Mn$_2$Fe$_4$O$_3$(PO$_4$)$_3$ (C2/c); r²SCAN+U; volume per atom 11.3 Å³/atom
Y$_2$CoTi$_2$N$_5$ (C2/m); r2SCAN; volume per atom 11.5 Å³/atom
MoMn3AlAs4 (Cm); r²SCAN+rVV10; volume per atom 17.8 Å³/atom
In$_2$Sb$_2$Te$_3$ (R-3m); rev-vdW-DF2; volume per atom 31.0 Å³/atom
Cu$_5$O$_4$F (P2$_1$/m); r2SCAN; volume per atom 12.4 Å³/atom
BaCuFeF$_6$ (P2$_1$2$_1$2$_1$); r²SCAN+U; volume per atom 14.6 Å³/atom
Ba2ZnZrS5 (P-1); r2SCAN; volume per atom 25.4 Å³/atom
ScMoSbO$_6$ (Pc); r²SCAN+rVV10; volume per atom 11.5 Å³/atom
GaNbMoO7 (Pc); r²SCAN+rVV10; volume per atom 11.3 Å³/atom
Nb$_2$Fe (P4$_2$/mnm); r2SCAN; volume per atom 16.0 Å³/atom
anatase hafnium oxide; r2SCAN; volume per atom 14.0 Å³/atom; vs experimental value: HfO2 (P21/c): volume 11.53 Å³/atom (diffraction)
MgNb$_3$Mn$_3$Be$_5$ (P3m1); r2SCAN; volume per atom 12.6 Å³/atom
Mn$_2$VS$_4$ (P-1); r²SCAN+rVV10; volume per atom 17.4 Å³/atom
xenon dibromide (Cmce), spin polarization neglected; r²SCAN+rVV10; volume per atom 35.8 Å³/atom
Sr$_4$ON$_2$ (Cmc2$_1$); r²SCAN+rVV10; volume per atom 19.7 Å³/atom
CrGe$_3$ (Cmmm); r2SCAN; volume per atom 20.4 Å³/atom